DFT results

Within PBEsol+D3, a two-dimensional crystal of ordered SnS1.5Se0.5 (C2/m, #12) (2 ML) is found to have a theoretical lowest direct bandgap of 1.088 eV. A (010) film of AgInTiS3 (about 8 Å thick (on the ordered crystal's own axes), with Li for the outermost In) was studied in HSE06 hybrid DFT, where its theoretical lowest direct bandgap equals 0.779 eV. The (11-20) facet of CdPbSTe (R3m, #160) (thickness t = 6.3 Å) was studied in r2SCAN meta-GGA, where its theoretical lowest direct bandgap equals 2.371 eV. Within HSE06 hybrid DFT, the (110) facet of Rb3BAs2 (C2/c, #15) (thickness t = 13.0 Å) is found to have a theoretical lowest direct bandgap of 1.762 eV. Within DFT-LDA, a two-dimensional crystal of InSbSe3 (P3m1, #156) (3 ML) is found to have a theoretical lowest direct bandgap of 0.609 eV. In experiments on bulk InSbSe3 (Pnma), the band gap is 0.92 eV (optical measurement). Within GGA-PBEsol, the (100) surface of Ca2ZrO4 (Pbam) (5.7 Å film) is found to have a theoretical lowest direct bandgap of 2.116 eV. The (100) facet of dilithium cyanamide (I4/mmm, #139) (thickness t = 5.5 Å) was studied in DFT-LDA, where its theoretical lowest direct bandgap equals 3.454 eV. Within WC, the (11-20) surface of MgCd2Se2Te (P3m1) (8.7 Å film) is found to have a theoretical lowest direct bandgap of 1.745 eV.